formula  symmetry  case  method  result  observed
RbSSeTi  Pmm2, #25  on the lattice of KTiSSe  GGA-PBE  density of states within about 0.2 eV of the Fermi level 0.619 states/eV per atom; mean Fermi velocity 1.264 10⁵ m/s; spin polarisation near the Fermi level 99.08 %; largest spin moment on one atom 0.971 μB  -
ordered Hf0.5Zr0.5SeTe  -  sheet, +2% uniaxial strain along a shortest lattice vector, other dimensions held  GGA-PBE  work function 5.00 eV  -
wurtzite indium monoarsenide  -  -  LDA  volume 27.2 Å³/atom  InAs (F-43m): volume = 27.79 Å³/atom (diffraction)
indium sesquioxide  C2/m, #12  -  PET-OMAD-S (machine-learned potential)  volume 13.2 Å³/atom  In2O3 (R-3c): volume = 12.61 Å³/atom (diffraction)
Li4YTaO6  C2  +2.4% uniaxial strain along [100], other dimensions held  GGA-PBE  mean electron mass 0.87 m_e  -
Mo2S8VW  P-6m2, #187  -  LDA  net moment 0.00 μB/atom  -
ordered Sc0.125Ga0.125Al0.75N  Pm, #6  -  GGA-PBEsol  energy of formation -1.40 eV/atom  -
C3GePb4  P-43m, #215  +1.5% uniaxial strain along [110]  GGA-PBE  calculated band gap 0.00 eV  -
CoRu2  C2/c, #15  on the lattice of Ru2Rh  TPSS  net moment 0.39 μB/atom  -
Li2TaNbO6  P4/m  -  MS2  calculated band gap 2.25 eV  -
MgGeO3  R32  -1.6% biaxial strain in the (11-20) plane  r²SCAN  calculated band gap 3.96 eV  unstrained MgGeO3 (Pbca): optical gap = 5.68 eV (polycrystal, 295 K, diffuse reflectance)
orthorhombic lead dichloride  -  +0.75% biaxial strain in the (010) plane  GGA-PBE  hole mass (harmonic mean over directions) 2.807 m_e; energy relative to the unstrained cell 0.242 meV/atom; mean in-plane stress, positive in tension 0.179 GPa  -